{"formula": "orthorhombic Ru₃PtAl₄", "sg": "Pmmm", "xc": "hybrid DFT (HSE06)", "enthalpy of formation [eV atom⁻¹]": -1.03}
{"formula": "tetragonal Au₅NiBi", "sg": "P4/mmm", "xc": "HISS", "cell volume per atom [Å³/atom]": 19.2}
{"formula": "trigonal ScYAl₂O₆", "sg": "P3̄m1", "xc": "DFT (r2SCAN)", "enthalpy of formation [eV atom⁻¹]": -3.58}
{"formula": "tetragonal MnPd", "sg": "P4/mmm", "case": "+3% biaxial strain parallel to (001), zero out-of-plane strain", "xc": "PBEsol+SOC", "remark": "not the ground state", "highest spin moment of any atom [μ_B]": 3.944, "largest single-atom μ_orb (magnitude) [μ_B]": 0.030, "measured": "unstrained MnPd (CuAuI type, P4/mmm): ordered moment 4.4 μB (for Mn, 298 K, neutron diffraction)"}
{"formula": "monoclinic Ba₂LaBiO₆", "sg": "C2/m", "xc": "WC", "remark": "doubtful: it includes the strain energy of another functional's geometry", "enthalpy of formation [eV atom⁻¹]": -2.44}
{"formula": "monoclinic ordered Ge₀.₁₂₅Si₀.₈₇₅", "sg": "Cm", "xc": "DFT (r2SCAN)", "smallest first-neighbour distance of germanium [Å]": 2.386, "maximum distance from Ge to its first-shell neighbors [Å]": 2.401}
{"formula": "AlMo5", "sg": "Cmmm", "xc": "HSEsol", "cell volume per atom [Å³/atom]": 15.0}
{"formula": "triclinic C₄H₁₀Se", "sg": "P1", "case": "+1.5% equibiaxial strain in (010)", "xc": "r2SCAN+D3(BJ)", "a [Å]": 5.056, "ρ [g cm⁻³]": 1.608, "mean NN distance [Å]": 1.142, "smallest first-neighbour distance of carbon [Å]": 1.090, "maximum distance from C to its first-shell neighbors [Å]": 1.095}
{"formula": "orthorhombic ordered Mg₀.₅Zn₀.₅VO₃", "sg": "Amm2", "case": "↑↑↓ spin order", "xc": "r2SCAN0", "calculated Eg [eV]": 5.22}
{"formula": "K2PtF6", "sg": "P-3m1", "xc": "DFT (PBEsol)", "frequency of the lowest Γ-point optical mode (negative values denote imaginary frequencies) [cm^-1]": 31.43, "⟨ε∞⟩": 2.442, "n∞ (orientational average)": 1.563, "refractive index difference ne − no": -0.047, "measured": "refractive index 1.528 (powder, at 589 nm, in the basal plane, grain immersion in white light)"}
{"formula": "monoclinic Co₆Mn₅Fe", "sg": "C2/m", "xc": "hybrid DFT (HSE06)", "remark": "doubtful: it relaxed to a cell whose proportions differ from the given one's by over 8%", "magnetic moment per atom [μB per atom]": 2.93}
{"formula": "Mo6Co7", "sg": "R-3m", "case": "at 4.5 GPa", "xc": "DFT (PBEsol)", "a [Å]": 4.664, "c-axis lattice parameter [Å]": 25.01, "ρ [g cm⁻³]": 10.45, "mean NN distance [Å]": 2.433, "smallest first-neighbour distance of cobalt [Å]": 2.328, "maximum distance from Co to its first-shell neighbors [Å]": 2.813, "measured": "Mo6Co7 (W6Fe7 type (D8_5), R-3m) at ambient pressure: a = 4.767, c = 25.65 Å (ideal composition, hexagonal axes, X-ray diffraction)"}
{"formula": "cubic SrPtPb", "sg": "P2₁3", "case": "+3% equibiaxial strain in (001)", "xc": "DFT (r2SCAN)", "cell volume per atom [Å³/atom]": 30.9}
{"formula": "triclinic HgGaBr₄", "sg": "P1̄", "xc": "r2SCAN+D3(BJ)", "enthalpy of formation [eV atom⁻¹]": -0.99}
{"formula": "1T-NbS₂", "case": "uniaxial strain ε = +2.4% along [11̄00]", "xc": "r2SCAN+D3(BJ)", "DOS within ~0.2 eV of EF [states/eV per atom]": 0.619, "mean Fermi speed [10⁵ m/s]": 4.454, "strain energy [meV atom⁻¹]": 4.646, "tension-positive uniaxial stress [GPa]": 3.382}
{"formula": "calcium-ferrite-type CaGa2O4", "sg": "Pnma", "xc": "DFT (r2SCAN)", "calculated Eg (direct) [eV]": 4.049}
{"formula": "tetragonal Ta₄GaB", "sg": "P4/mcc", "xc": "DFT (PBEsol)", "DOS within ~0.4 eV of EF [states/eV per atom]": 0.479}
{"formula": "rhombohedral BaFeNiP₂O₈", "sg": "R3", "xc": "DFT (PBEsol)", "DOS within ~0.4 eV of EF [states/eV per atom]": 0.454, "spin polarization P close to the Fermi level [%]": -100, "highest spin moment of any atom [μ_B]": 3.693}
{"formula": "TaIrNi2", "sg": "P4/mmm", "xc": "HSE12s", "c13 [GPa]": 204.8, "c33 [GPa]": 378.1, "c44 [GPa]": 160.7, "νH": 0.306, "speed of sound (longitudinal, polycrystalline) [km s⁻¹]": 5.295, "S-wave velocity of the polycrystalline material [km s⁻¹]": 2.801}
{"formula": "orthorhombic RbMgAuTe₂", "sg": "Cmme", "xc": "vdW-DF3-opt2", "hole eff. mass (directional harmonic avg.) [m₀]": 0.587}
{"formula": "tetragonal ordered LuW₀.₅Mo₀.₅", "sg": "P4mm", "case": "at the lattice parameters of Sc₂WMo", "xc": "DFT (r2SCAN)", "mean NN distance [Å]": 2.793, "mean distance between the lutetium site and the 13 closest atoms [Å]": 3.192}
{"formula": "monoclinic ordered Mg₀.₂₅Hg₀.₂₅Zn₀.₃₇₅Cd₀.₁₂₅S", "sg": "Pm", "xc": "PET-OMAD-S (machine-learned potential)", "enthalpy of formation [eV atom⁻¹]": -0.77}
{"formula": "tetragonal Hf₄Ni₃Zn", "sg": "P4/mmm", "xc": "r2SCAN+rVV10", "DOS within ~0.2 eV of EF [states/eV per atom]": 0.668}
{"formula": "RuPd3Ge4", "sg": "Pm", "case": "+2% biaxial strain in the (001) plane", "xc": "DFT (PBEsol)", "cell volume per atom [Å³/atom]": 15.7}